Compound  Symmetry  Case  Method  Remark  Result  experiment
Ba2CaTeO6  I4/m  -  PET-MAD-S 1.6 (machine-learned potential)  -  volume per atom 14.9 Å3/atom  -
Sc2InGaO6  R3, #146  -1.5% isotropic strain within the (0001) plane  PBE  -  calculated band-gap energy 3.93 eV  -
GST-124 (GeSb2Te4)  -  two-dimensional crystal, uniaxial strain of +2% parallel to the shortest primitive vector  PBE  -  ionization potential (IP) 4.96 eV  -
EuPdPtAs2  P4/nmm, #129  -  MACE-MPA-0 (machine-learned potential)  -  volume per atom 19.9 Å3/atom  -
Cu2SO4  -  sheet  PBE+D3(BJ)-ATM  -  ionization potential (IP) 5.42 eV  -
MnFeTe2  P-3m1, #164  +1% isotropic strain within the (0001) plane  PBEsol  -  cell length a 4.111 Å; lattice parameter c 5.173 Å; mass density 8.028 g/cm3; average distance from each atom to its closest neighbor 2.616 Å; smallest first-neighbour distance of manganese 2.586 Å; largest Mn–ligand distance in the first coordination shell 2.765 Å  -
GeBi2Se2Te2  I-4m2, #119  -  revPBE  -  E_f -0.13 eV atom⁻¹  -
CuZr  Pm-3m  -  revPBE  -  near-Fermi-level density of states (DOS, window half-width ≈ 0.2 eV) 1.262 states/eV per atom; mean magnitude of the group velocity on the Fermi surface 2.991 10⁵ m/s; electron spin polarization in an energy window around EF -9.15 %; total-energy difference E − E_Cm 19.37 meV atom⁻¹  -
bct Sn  I4/mmm  -1.2% biaxial strain in the (110) plane  r2SCAN  -  volume per atom 27.0 Å3/atom  unstrained Sn (I4/mmm): volume = 29.51 Å³/atom (diffraction)
rock-salt lanthanum mononitride  -  biaxially strained by +3% in the (001) plane, cell otherwise fixed  PBEsol  -  E_strain 26.37 meV atom⁻¹; mean biaxial stress (tension positive) 7.683 GPa  -
Ge3Si3N8  Pm, #6  -  HSE06@PBE  -  calculated band-gap energy 4.82 eV  -
HfSi3O8  C2/m, #12  strained +2.25% in shear between [010] and [100]  PBE  -  calculated band-gap energy 3.51 eV  -
GaIn2N3  Cmcm, #63  -  HSE06  -  calculated lowest direct bandgap 1.246 eV  -
MgHgHF3  Cmcm, #63  -  optB88-vdW  -  calculated band-gap energy 3.12 eV  -
chromium dibromide (CrBr2)  P-3m1, #164  at a pressure of 3 GPa  LDA  doubtful  H − H(C2/m) -0.480 meV atom⁻¹  -
HfTi2TaSi8  Pm  -  r2SCAN  -  mass density 6.341 g/cm3; average distance from each atom to its closest neighbor 2.511 Å; cell length a 7.119 Å; lattice parameter b 3.590 Å; lattice parameter c 7.192 Å; angle β between the conventional lattice vectors a and c 104.4 deg  -